Simulation summary

Q: What does DFT-r2SCAN give for AsAuRb₂ in Cmcm?
A: The crystal density is 5.580 g/cm3, the average nearest-neighbor distance ⟨d_NN⟩ is 3.013 Å, the cell parameter a is 10.46 Å, the lattice constant b is 7.731 Å, the c-axis lattice parameter is 6.518 Å and the average distance from the Rb site to its 15 nearest neighbors is 3.859 Å.

Measurements on unstrained BN (zincblende, F-43m) find a band gap of 6.4 eV (300 K).
Task: estimate the DFT-PBEsol result for cubic boron nitride (+1.5% shear strain between [110] and [001]).
Answer: calculated E_gap 4.2 eV

Task: estimate the DFT-PBEsol result for FeY₃Zn₂ in P4/mmm.
Answer: lowest optical-branch frequency at the BZ center (negative for an imaginary mode) 68.36 1/cm

Q: What does EAM (force field) give for Au₂Cu₄Pt in I4/mmm (remark: doubtful: it relaxed to a cell whose proportions differ from the given one's by over 8%)?
A: The second-order elastic constant C44 is 46.60 GPa, the Hill-averaged Poisson ratio is 0.377, the polycrystalline longitudinal elastic wave velocity v_l is 3.365 km/s, the transverse elastic wave velocity in the polycrystal is 1.494 km/s and the θ_D from elastic constants is 204.1 K.

Q: What does DFT-PBEsol give for AuLa₅S₈ in I4̄?
A: The electron effective mass is 0.80 m₀.

Q: What does DFT (LDA) give for Ge₂SeSnTe₂ in P3m1?
A: The calculated minimum direct energy gap is 0.328 eV.

Q: What does AM05 give for CN in Pnnm?
A: The calculated E_gap is 3.7 eV.

Q: What does SevenNet-l3i5 (machine-learned potential) give for Ag₂MgSiTe₄ in I4̄2m?
A: The shear modulus (VRH average) is 11.28 GPa, the modulus of elasticity (Hill average) is 30.70 GPa, the second-order elastic constant C11 is 47.83 GPa, the second-order elastic constant C12 is 33.78 GPa, the second-order elastic constant C13 is 30.71 GPa and the second-order elastic constant C33 is 46.17 GPa.

Task: estimate the BEEF-vdW result for TiPtSSe3 in P3m1 (remark: doubtful: it relaxed to a cell whose proportions differ from the given one's by over 8%).
Answer: electronic DOS in a window of about ±0.2 eV centered on the Fermi energy 0.159 states/eV per atom

When NiTi2 (Fd-3m) is measured, the volume is 14.94 Å³/atom (diffraction).
Q: What does r2SCAN+rVV10 give for NiTi₂ in I4/mmm?
A: The volume per atom is 14 Å^3/atom.

Task: estimate the r2SCAN+D3(BJ) result for half-Heusler sodium zinc antimonide.
Answer: hole effective mass m_h* harmonically averaged over directions 0.093 m₀

Task: estimate the DFT-HSE06 result for HfPtSe₆Ta in P3m1 (remark: doubtful: it includes the strain energy of another functional's geometry).
Answer: formation enthalpy -0.9 eV per atom